Ga2InP3 in P-4m2 | TASK | calculated widest gap in the density of states around EF: 2.124 eV | calculated E_LUMO − E_HOMO: 2.124 eV
Sc10Ge3Te3 in P31m, As_Ge, on 1 of 9 sublattice sites | DFT-r2SCAN | average DOS within approximately ±0.4 eV of the Fermi level: 0.750 states/eV per atom
SnPb6SSe6 in Cm, neutral V_Pb (site 4 of 6), 42-atom supercell | HSEsol | calculated widest gap in the density of states around EF: 0.572 eV | calculated E_LUMO − E_HOMO: 0.000 eV
Sn2PtCo3U4 in Amm2 | rVV10 (remark: doubtful) | volume: 19.9 Å3/atom
Zn10AuPt4 in C2/m, neutral Au_Pt (site 1 of 2), 45-atom supercell | r2SCAN+SOC | average DOS within approximately ±0.4 eV of the Fermi level: 0.314 states/eV per atom
Lu2SiO5 in P21/c, Li substituting for Si, 1 in 4 | DFT-HSE06 | calculated widest gap in the density of states around EF: 3.224 eV | calculated E_LUMO − E_HOMO: 2.443 eV | total spin magnetic moment of the cell: 3 Bohr magnetons | largest atomic spin magnetic moment: 0.756 Bohr magnetons; vs experiment: undoped Lu2SiO5 (C2/c): optical gap 6.6 eV (8 K)
TlLaSeTe in R3m, (11-20)-oriented surface, 11.2 Å thick film | DFT-HSE06 | ionization energy: 4.54 eV
ilmenite-type SnCaO3, (10-11)-oriented surface, 18.2 Å thick film | HISS+SOC | calculated Eg (direct): 4.712 eV
Al2SiSe in I-42d | DFT-HSE06 | cell parameter a: 5.695 angstrom | lattice parameter c: 11.52 angstrom | density: 2.864 g/cc | average distance from each atom to its closest neighbor: 2.444 angstrom | average distance d_avg from Si to the 4 nearest atoms: 2.412 angstrom
Sc2InGaN4 in Pmmm, neutral Sc vacancy, 32-atom cell | RS-DDH (remark: doubtful: the run may have ended in a false, metastable or unconverged electronic or spin state) | calculated widest gap in the density of states around EF: 0.826 eV | calculated E_LUMO − E_HOMO: 0.000 eV | total spin magnetic moment of the cell: 0.500 Bohr magnetons | largest atomic spin magnetic moment: 0.154 Bohr magnetons
ordered AlAs0.75P0.25 in Pm-3m | rSCAN | volume: 17.6 Å3/atom
NiInO3 in Pnma, (001)-oriented surface, 7.6 Å thick film | DFT-HSE06 (remark: doubtful) | electron affinity χ: 5.99 eV
ZrSc3 in P4/mmm, (110)-oriented surface, 9.0 Å thick film | r2SCAN+SOC (remark: doubtful: it includes the strain energy of another functional's geometry) | surface formation energy: 1.26 J/m^2
Ru7Nb6 in R-3m, (10-11)-oriented surface, 8.7 Å thick film | DFT-r2SCAN | surface formation energy: 2.57 J/m^2
SrSb2 in P21/m, (110)-oriented surface, 9.5 Å thick film | DFT-PBEsol | WF: 4.15 eV
Au in C2/m, (100)-oriented surface, 8.9 Å thick film | DFT-HSE06 | average DOS within approximately ±0.4 eV of the Fermi level: 0.276 states/eV per atom
NbV2C2 in R-3m, (11-20) surface, 10.5 Å film | HSE03 (remark: doubtful: it includes the strain energy of another functional's geometry) | surface formation energy: 3.37 J/m^2
ordered Ta0.5Nb0.5Al in P4/mmm, Mo_Ta, on 1 of 8 sublattice sites | PET-OMat-S (machine-learned potential) | ΔE_sub: 0.40 eV
AlIn3P2As2 in P3m1, Si_As (next to 4 In), on 1 of 8 sublattice sites | DFT-HSE06 | calculated widest gap in the density of states around EF: 0.861 eV | calculated E_LUMO − E_HOMO: 0.000 eV
MgB4 in Pnma, (001)-oriented surface, 3.7 Å thick film | HSE12s (remark: doubtful) | WF: 3.85 eV
Mg2SbAsTe4Br2 in Cm | AM05 | volume: 31.2 Å3/atom
Ti2ZrC3 in I4/mmm, B_C (next to 2 Ti and 4 Zr), on 1 of 15 sublattice sites | DFT-r2SCAN | cell parameter a: 3.183 angstrom | lattice parameter c: 13.39 angstrom | average distance from the impurity site to the 6 nearest atoms: 2.298 angstrom | ΔV_atom/V_atom: 0.748 %
LaCu2InO4 in P-3m1, neutral O vacancy (site 2 of 2), 32-atom cell | HSEsol | calculated widest gap in the density of states around EF: 1.647 eV | calculated E_LUMO − E_HOMO: 1.647 eV
Al2BP2As in P3m1, (11-20)-oriented surface, 9.2 Å thick film | PET-MAD-S 1.6 (machine-learned potential) | surface formation energy: 0.90 J/m^2
V2Ga2O7 in C2/m, (010)-oriented surface, 12.8 Å thick film | DFT-r2SCAN | average distance from each atom to its closest neighbor: 1.814 angstrom | slab thickness between the outermost nuclei: 11.73 angstrom | minimum distance between any two atoms: 1.725 angstrom
Rb2LiMnH6 in P-3m1 | DFT-HSE06 | E_form: -0.22 eV/atom
Mg3SiS in Imma | DFT-r2SCAN | density: 2.063 g/cc | average distance from each atom to its closest neighbor: 2.538 angstrom | cell parameter a: 6.061 angstrom | b lattice parameter: 10.72 angstrom | lattice parameter c: 6.594 angstrom | average distance d_avg from S to the 6 nearest atoms: 2.596 angstrom
Sc5Sn3 in P63/mcm, Ge substituting for Sn, 8.33% Ge | r2SCAN+rVV10 | average DOS within approximately ±0.4 eV of the Fermi level: 0.652 states/eV per atom
Hg2Zn2Se3Te in R3m, Sb substituting for Te, 1 in 4 | r2SCAN+D3(BJ) (remark: doubtful: the moment doesn't fit the electron count, so bands are partly filled on this k-mesh) | total spin magnetic moment of the cell: 0.630 Bohr magnetons | largest atomic spin magnetic moment: 0.140 Bohr magnetons
CsKSiH6 in F-43m, neutral K interstitial, 72-atom cell | MS1 (remark: doubtful: the moment doesn't fit the electron count, so bands are partly filled on this k-mesh) | total spin magnetic moment of the cell: 0.749 Bohr magnetons | largest atomic spin magnetic moment: 0.016 Bohr magnetons
MgCdSSe in Pmn21, (100) surface, 8.3 Å film | DFT (LDA) | ionization energy: 6.22 eV
Zr6CN5 in C2/m, As_N (site 2 of 3), 20% As-doped | DFT-PBEsol | average DOS within approximately ±0.4 eV of the Fermi level: 0.300 states/eV per atom